At the DFT-r2SCAN level, pyrochlore Y2V2O7 (at 3 GPa) shows a volume of 11.2 Å³ per atom.

At the DFT-HSE06 level, ScBiO4 (Cmmm) (at 6 GPa) shows a volume of 12.3 Å³ per atom.

According to PET-OMat-S (machine-learned potential), ilmenite-type ZnTiO3 (R-3) (+1% uniaxial strain along [0001]) has a volume of 10.8 Å³ per atom.

At the DFT-PBEsol level, ZrFeCoSi (P4222) shows a calculated band gap of 0.00 eV.

At the SCAN level, CoCuAs (P4/nmm) shows a density of states within about 0.2 eV of the Fermi level of 0.631 states/eV per atom, a spin polarisation near the Fermi level of 33.85 % and a largest spin moment on one atom of 0.491 μB.

According to optPBE-vdW, C28H18N2O2 (P21/c) (at 3 GPa) has a volume of 8.4 Å³ per atom. In the lab, C28H18N2O2 (P21/c) at ambient pressure shows a volume of 9.75 Å³/atom (296 K, diffraction).

According to DFT-PBEsol, Sc6SnGeS4 (C2/m) has a density of states within about 0.4 eV of the Fermi level of 0.569 states/eV per atom.

According to SevenNet-0 (machine-learned potential), Hf4CO (Cmmm) has a volume of 16.0 Å³ per atom.

At the DFT-r2SCAN level, Cu3AsSe4 (I-42m) (+1.5% biaxial strain in the (110) plane) shows a lattice constant a of 5.573 Å, a lattice constant c of 11.22 Å, a density of 5.543 g/cm³, a mean distance to the nearest neighbour of 2.404 Å, a shortest distance from Se to its first shell of neighbours of 2.392 Å and a longest distance from Se to its first shell of neighbours of 2.481 Å. In experiments on unstrained Cu3AsSe4 (I-42m), the density is 5.74 g/cm³ (298 K, pycnometric). In experiments on unstrained Cu3AsSe4 (tetragonal, sphalerite-like, I-42m), a = 5.57, c = 10.957 Å.

At the TM level, MnFe4 (C2/m) (+3.6% biaxial strain in the (001) plane) shows a density of states within about 0.2 eV of the Fermi level of 0.751 states/eV per atom, a spin polarisation near the Fermi level of 31.66 % and a largest spin moment on one atom of 2.321 μB.

According to DFT-r2SCAN, MgZn4Se2Te3 (R3m) has a mean electron mass of 0.14 electron masses.

According to r2SCANh, ZnV2O2F8 (C2/m) (at 1 GPa) has a calculated smallest direct gap of 4.605 eV.